Computed values

According to PBE+D3(BJ), HfSTe (P-6m2) has a formation energy per atom of -1.04 eV atom⁻¹.
According to PBE, PtNi4Si5 (P4/mmm, tetragonal) has a formation energy per atom of -0.22 eV atom⁻¹.
According to PET-OMat-S (machine-learned potential), Ga2Al4SbAs5 (P3m1, trigonal) has a formation energy per atom of -0.35 eV atom⁻¹.
At the SevenNet-0 (machine-learned potential) level, Ga3SbAs2 (P3m1, trigonal) shows a formation energy per atom of -0.26 eV atom⁻¹.
At the PW91 level, HfTi2NbN4 (P4mm, tetragonal) (remark: doubtful: it includes the strain energy of another functional's geometry) shows a formation energy per atom of -1.53 eV atom⁻¹.
According to PBE, Li2MnFeO4 (I-4m2, tetragonal) has a formation energy per atom of -1.71 eV atom⁻¹.
At the PBEsol level, Mg3ZnSe4 (Pm-3m) shows a formation energy per atom of -1.04 eV atom⁻¹.
According to PBEsol, Co2NiSi6 (I4/mmm, tetragonal) has a formation energy per atom of -0.57 eV atom⁻¹.
At the rSCAN level, Ba2SnTiO6 (P4mm) (remark: doubtful: it includes the strain energy of another functional's geometry) shows a formation energy per atom of -2.95 eV atom⁻¹.
At the MACE-MPA-0 (machine-learned potential) level, InBPAs (Pm, monoclinic) shows a formation energy per atom of 0.09 eV atom⁻¹.
According to AM05, CuZnSe2 (Pmc21, orthorhombic) (remark: doubtful: it includes the strain energy of another functional's geometry) has a formation energy per atom of -0.32 eV atom⁻¹.
According to LDA, CdPbO2 (P4mm, tetragonal) (remark: doubtful: it includes the strain energy of another functional's geometry) has a formation energy per atom of -1.07 eV atom⁻¹.
At the PBEsol level, Na5LiF6 (C2/m, monoclinic) (remark: doubtful: it includes the strain energy of another functional's geometry) shows a formation energy per atom of -2.72 eV atom⁻¹.
According to SevenNet-0 (machine-learned potential), cubic perovskite BaZrO3 (P4mm starting geometry) has a formation energy per atom of -3.27 eV atom⁻¹. Measurements on it find a formation enthalpy of -1780 kJ/mol (298 K, Barin's thermochemical tables).
At the PBE+D3(BJ) level, BiNbSe2Te2 (P-6m2, hexagonal) shows a formation energy per atom of -0.35 eV atom⁻¹.
According to PBE, SiGe2 (Pnnm, orthorhombic) has a formation energy per atom of 0.30 eV atom⁻¹.
At the PET-OMat-S (machine-learned potential) level, CoCu2Au3In6 (P2/m) shows a formation energy per atom of -0.05 eV atom⁻¹.
At the PBEsol level, NbHf7Si8 (Pmmm) shows a formation energy per atom of -0.52 eV atom⁻¹.
According to PET-OMAD-S+D3(BJ) (machine-learned potential), Cd2HgZnS4 (P3m1, trigonal) (ordered, space group P3m1, 10% unlike pairs) has a formation energy per atom of -0.59 eV atom⁻¹.
At the PBE level, W2CrMoO12 (Imm2, orthorhombic) (remark: doubtful: it includes the strain energy of another functional's geometry) shows a formation energy per atom of -1.88 eV atom⁻¹.
At the PET-OMat-S (machine-learned potential) level, In2NiSn (P4/mmm, tetragonal) shows a formation energy per atom of 0.03 eV atom⁻¹.
According to PET-OMat-S (machine-learned potential), Ag5NiSn2 (Pmm2, orthorhombic) has a formation energy per atom of 0.02 eV atom⁻¹.
At the PET-OMAD-S (machine-learned potential) level, Ti2CdPb (Pmmm, orthorhombic) shows a formation energy per atom of 0.00 eV atom⁻¹.
At the PBE level, ordered Sn0.5Ge0.5S (Cm, monoclinic) shows a formation energy per atom of -0.30 eV atom⁻¹.
At the PBE level, Sc3Co6Ga5 (Pmmn, orthorhombic) shows a formation energy per atom of -0.39 eV atom⁻¹.
At the MACE-MPA-0 (machine-learned potential) level, MgZnGe2O6 (Cm, monoclinic) shows a formation energy per atom of -2.00 eV atom⁻¹.
At the PBEsol level, Ni5CuSb2 (Amm2, orthorhombic) (remark: doubtful: it includes the strain energy of another functional's geometry) shows a formation energy per atom of -0.12 eV atom⁻¹.
According to LDA, MnCoB2 (I-4m2, tetragonal) has a formation energy per atom of -0.53 eV atom⁻¹.
At the LDA level, Sc2ZrAs2Se2 (Pmmm, orthorhombic) shows a formation energy per atom of -1.32 eV atom⁻¹.
According to PBE, NiFeCr4S8 (F-43m, cubic) (remark: not the ground state; doubtful: it includes the strain energy of another functional's geometry) has a formation energy per atom of -0.59 eV atom⁻¹.
According to PBE, SrCaNb2O6 (P4/mmm, tetragonal) has a formation energy per atom of -2.81 eV atom⁻¹.
At the PBEsol level, GeCuTe2 (P4/mmm, tetragonal) shows a formation energy per atom of 0.03 eV atom⁻¹.